| Crystal | Space group | Functional | Volume per atom [A^3/atom] | measured |
|---|---|---|---|---|
| orthorhombic CdCs₂Ge₃S₈ | P2₁2₁2₁ | DFT-PBE | 32 | volume = 28.32 Å³/atom (293 K, diffraction) |
| 3C-SiC | F-43m | revTPSS | 10 | volume = 10.35 Å³/atom (diffraction) |